Computed values

| compound | space group | system | experiment | theory | result |
|---|---|---|---|---|---|
| MnO2Zn | #121 | - | - | r²SCAN+U | calculated minimum direct band gap 0.83 eV |
| BiS4Te | #5 | spin-paired calculation | - | r²SCAN+rVV10 | calculated minimum direct band gap 1.18 eV |
| BeLiSb | #216 | - | - | DFT (r2SCAN) | calculated minimum direct band gap 2.25 eV |
| CrMn2S3 | #72 | - | - | hybrid DFT (HSE06) | calculated minimum direct band gap 3.02 eV |
| Be4Mg3N4O | #166 | - | - | DFT (r2SCAN) | calculated minimum direct band gap 4.94 eV |
| GeO5Ti2 | #129 | - | - | r²SCAN+U | calculated minimum direct band gap 2.61 eV |
| FLi6OSb | #216 | - | - | hybrid DFT (HSE06) | calculated minimum direct band gap 1.54 eV; bandgap calculated with spin–orbit coupling (SOC) 1.40 eV |
| CaHf2N4Zn | #10 | - | - | DFT (r2SCAN) | calculated minimum direct band gap 1.58 eV |
| Co2In2O10TeZr | #4 | - | - | r²SCAN+U+rVV10 | calculated minimum direct band gap 1.40 eV |
| Be3O6W | #146 | - | - | hybrid DFT (HSE06) | calculated minimum direct band gap 5.35 eV; bandgap calculated with spin–orbit coupling (SOC) 5.16 eV |
| Ba3La2Sb4 | #14 | - | - | DFT (r2SCAN) | calculated minimum direct band gap 0.65 eV |
| CuScS2 | P63/mmc | - | CuScS2 (P3m1): smallest direct gap = 2.3 eV (optical absorption) | DFT (r2SCAN) | calculated minimum direct band gap 1.83 eV |
| NiAs-type MnSe | - | - | MnSe (F-43m): band gap = 3.4 eV (film); MnSe (cubic, Fm-3m): density = 5.35 g/cm³ | hybrid DFT (HSE06) | calculated minimum direct band gap 2.70 eV; crystallographic density D_x 5.50 g/cc; energy relative to competing phases 22 meV atom⁻¹ |
| CaO4Ti2 | #63 | - | - | hybrid DFT (HSE06) | calculated minimum direct band gap 2.02 eV; crystallographic density D_x 4.33 g/cc; energy relative to competing phases -43 meV atom⁻¹ |
| PtSnO4(CO2) | P21 | - | - | r²SCAN+rVV10 | calculated minimum direct band gap 0.93 eV |
| As2SeY2Zn | #62 | - | - | r²SCAN+rVV10 | calculated minimum direct band gap 0.35 eV |
| chalcopyrite Sb2SnZn | - | - | band gap = 0.4 eV | r²SCAN+rVV10 | calculated minimum direct band gap 0.25 eV |
| Zn2MnSnO6 | P1 | - | - | r²SCAN+U+rVV10 | calculated minimum direct band gap 1.12 eV |
| O4PdTe | #10 | - | - | hybrid DFT (HSE06) | calculated minimum direct band gap 2.11 eV |
| La3O6Y | #12 | - | - | hybrid DFT (HSE06) | calculated minimum direct band gap 5.21 eV; bandgap calculated with spin–orbit coupling (SOC) 5.02 eV |
| O16Sr2Zr7 | #148 | - | - | hybrid DFT (HSE06) | calculated minimum direct band gap 5.89 eV; bandgap calculated with spin–orbit coupling (SOC) 5.73 eV; crystallographic density D_x 5.62 g/cc; energy relative to competing phases -8 meV atom⁻¹ |
| FeInO5Pt | #9 | - | - | r²SCAN+U | calculated minimum direct band gap 1.68 eV |
| MgO2V | #14 | - | - | hybrid DFT (HSE06) | calculated minimum direct band gap 2.67 eV |
| Ba2O18Sr4V3W3 | #148 | - | - | r²SCANh | calculated minimum direct band gap 1.27 eV; crystallographic density D_x 6.94 g/cc; energy relative to competing phases 52 meV atom⁻¹ |